Computed values

Ir1 Ni1 Pt1 Ti1 in No. 47 by r2SCAN → lattice constant a 3.657 Å, lattice constant b 3.812 Å, density 15.05 g/cm³, mean distance to the nearest neighbour 2.641 Å
NbNiPt in C2/c, +4.5% biaxial strain in the (001) plane by r2SCAN → lattice constant a 4.929 Å, lattice constant b 8.553 Å, lattice constant c 4.647 Å, density 12.59 g/cm³, mean distance to the nearest neighbour 2.702 Å, shortest distance from Pt to its first shell of neighbours 2.715 Å
CdTl4Sb4Se in R3m by r2SCAN → lattice constant a 4.684 Å, lattice constant c 56.68 Å, density 6.919 g/cm³, mean distance to the nearest neighbour 2.836 Å
In1 Ta3 in No. 223, at 6 GPa by r2SCAN → lattice constant a 5.244 Å, density 15.15 g/cm³, mean distance to the nearest neighbour 2.699 Å, mean distance from the Ta site to its 14 nearest neighbours 3.047 Å
Au1 Pt5 in No. 123 by r2SCAN → lattice constant a 2.792 Å, lattice constant c 12.04 Å, density 20.73 g/cm³, mean distance to the nearest neighbour 2.783 Å, shortest distance from Pt to its first shell of neighbours 2.780 Å, longest distance from Pt to its first shell of neighbours 2.883 Å
Ca4 Cd1 Se6 Sr1 in No. 12, -2.4% equibiaxial strain in (010) by r2SCAN → lattice constant a 7.096 Å, lattice constant b 12.94 Å, lattice constant c 7.091 Å, density 4.502 g/cm³, mean distance to the nearest neighbour 2.862 Å, shortest distance from Se to its first shell of neighbours 2.741 Å
IST in No. 71, at 0.5 GPa by r2SCAN → lattice constant a 4.358 Å, lattice constant b 6.125 Å, lattice constant c 13.08 Å, density 6.864 g/cm³, mean distance to the nearest neighbour 3.037 Å, shortest distance from In to its first shell of neighbours 3.008 Å
AlPO4 in P21, +2.4% biaxial strain in the (001) plane by HSE06 → lattice constant a 5.204 Å, lattice constant b 8.652 Å, lattice constant c 5.145 Å, density 2.025 g/cm³, mean distance to the nearest neighbour 1.555 Å, shortest distance from Al to its first shell of neighbours 1.728 Å [measured: unstrained AlPO4 (berlinite, hexagonal, P3121): density 2.618 g/cm³ (X-ray)]
BaRaCaTeO6 in F-43m by r2SCAN → lattice constant a 8.464 Å, density 6.868 g/cm³, mean distance to the nearest neighbour 2.184 Å
Al2 Se6 Zn3 in No. 146 by r2SCAN → lattice constant a 6.871 Å, lattice constant c 19.32 Å, density 4.564 g/cm³, mean distance to the nearest neighbour 2.396 Å, mean distance from Zn to its 4 nearest neighbours 2.459 Å
ordered AlAs₀.₂₅Sb₀.₇₅ in No. 156 by PBEsol → lattice constant a 4.266 Å, lattice constant c 14.05 Å, density 4.112 g/cm³, mean distance to the nearest neighbour 2.589 Å
CaCu2Zn3 in P6/mmm by r2SCAN → lattice constant a 5.224 Å, lattice constant c 4.080 Å, density 6.256 g/cm³, mean distance to the nearest neighbour 2.617 Å
Pd1 Pt1 in No. 59 by r2SCAN → lattice constant a 2.754 Å, lattice constant b 3.931 Å, lattice constant c 5.568 Å, density 16.61 g/cm³, mean distance to the nearest neighbour 2.754 Å
sodium cadmium phosphate in No. 82 by r2SCAN → lattice constant a 5.319 Å, lattice constant c 7.623 Å, density 3.548 g/cm³, mean distance to the nearest neighbour 1.741 Å
AgTeO3 in P21/m by r2SCAN → lattice constant a 5.484 Å, lattice constant b 7.414 Å, lattice constant c 6.939 Å, density 6.808 g/cm³, mean distance to the nearest neighbour 1.984 Å, β of the conventional cell 101.4 °
Au1 O2 Sr1 in No. 12 by r2SCAN → lattice constant a 7.088 Å, lattice constant b 9.854 Å, lattice constant c 3.624 Å, density 8.308 g/cm³, mean distance to the nearest neighbour 2.161 Å, β of the conventional cell 90.07 °
ordered W₀.₅Mo₀.₅S₁.₇₅Se₀.₂₅ in No. 156 by r²SCAN+D3(BJ) → lattice constant a 3.183 Å, lattice constant c 24.93 Å, density 6.550 g/cm³, mean distance to the nearest neighbour 2.413 Å
hawleyite (cadmium sulfide) by r2SCAN → lattice constant a 5.878 Å, density 4.725 g/cm³, mean distance to the nearest neighbour 2.545 Å, mean distance from Cd to its 4 nearest neighbours 2.545 Å [measured: a = 5.832 Å (X-ray diffraction), density 4.82 g/cm³ (cubic)]
Mg4 Pb1 Se2 Te3 in No. 12 by r2SCAN → lattice constant a 13.90 Å, lattice constant b 4.166 Å, lattice constant c 10.26 Å, density 5.464 g/cm³, mean distance to the nearest neighbour 2.852 Å, β of the conventional cell 120.2 °
Ge1 Ta1 Ti1 in No. 129 by r2SCAN → lattice constant a 3.770 Å, lattice constant c 7.187 Å, density 9.799 g/cm³, mean distance to the nearest neighbour 2.625 Å, mean distance from Ti to its 5 nearest neighbours 2.701 Å
ordered Si₀.₅Ge₀.₁₂₅Sn₀.₃₇₅ in No. 35, +3% equibiaxial strain in (001) by r2SCAN → lattice constant a 8.491 Å, lattice constant b 8.601 Å, lattice constant c 5.789 Å, density 4.251 g/cm³, mean distance to the nearest neighbour 2.525 Å, shortest distance from Si to its first shell of neighbours 2.465 Å
Pt1 Se6 Sn1 Ti1 in No. 149 by r²SCAN+rVV10 → lattice constant a 6.396 Å, lattice constant c 6.155 Å, density 6.363 g/cm³, mean distance to the nearest neighbour 2.550 Å
Ge4 Pb1 S2 Sn1 Te4 in No. 8, -1.5% equibiaxial strain in (001) by HSE06 → lattice constant a 22.62 Å, lattice constant b 4.103 Å, lattice constant c 7.303 Å, density 6.119 g/cm³, mean distance to the nearest neighbour 2.765 Å, shortest distance from Sn to its first shell of neighbours 2.664 Å
BaCu2O2 in I41/amd by r2SCAN → lattice constant a 5.726 Å, lattice constant c 10.05 Å, density 5.971 g/cm³, mean distance to the nearest neighbour 1.992 Å, shortest distance from O to its first shell of neighbours 1.833 Å, longest distance from O to its first shell of neighbours 1.833 Å [measured: a = 5.722, c = 10.064 Å (diffraction)]
Ag2 Al1 Pd2 in No. 139 by r2SCAN → lattice constant a 2.910 Å, lattice constant c 18.32 Å, density 9.755 g/cm³, mean distance to the nearest neighbour 2.696 Å, shortest distance from Pd to its first shell of neighbours 2.571 Å, longest distance from Pd to its first shell of neighbours 3.084 Å
Al1 Ga2 N2 P1 in No. 156 by r2SCAN → lattice constant a 3.361 Å, lattice constant c 8.456 Å, density 4.524 g/cm³, mean distance to the nearest neighbour 2.015 Å, shortest distance from Ga to its first shell of neighbours 1.954 Å, longest distance from Ga to its first shell of neighbours 2.024 Å
Ca1 Cl1 Cs2 I3 in No. 71 by r2SCAN → lattice constant a 5.395 Å, lattice constant b 6.141 Å, lattice constant c 19.67 Å, density 3.679 g/cm³, mean distance to the nearest neighbour 3.218 Å
ordered Cd₀.₂₅Zn₀.₇₅S₀.₆₂₅Se₀.₃₇₅ in No. 156 by r2SCAN → lattice constant a 3.950 Å, lattice constant c 26.16 Å, density 4.763 g/cm³, mean distance to the nearest neighbour 2.390 Å
As4 Pd4 Zr3 in No. 121 by r2SCAN → lattice constant a 6.102 Å, lattice constant c 11.98 Å, density 7.438 g/cm³, mean distance to the nearest neighbour 2.613 Å, mean distance from As to its 4 nearest neighbours 2.626 Å
Sc3PtCu2 in P2/m by PBEsol → lattice constant a 4.538 Å, lattice constant b 3.252 Å, lattice constant c 7.197 Å, density 7.533 g/cm³, mean distance to the nearest neighbour 2.780 Å, mean distance from Pt to its 8 nearest neighbours 2.800 Å
B2 Cr1 V1 in No. 38, at 10 GPa by r2SCAN → lattice constant a 2.897 Å, lattice constant b 2.937 Å, lattice constant c 7.815 Å, density 6.221 g/cm³, mean distance to the nearest neighbour 1.961 Å
Sc3SiC in Pm-3m by PBEsol → lattice constant a 4.381 Å, density 3.456 g/cm³, mean distance to the nearest neighbour 2.372 Å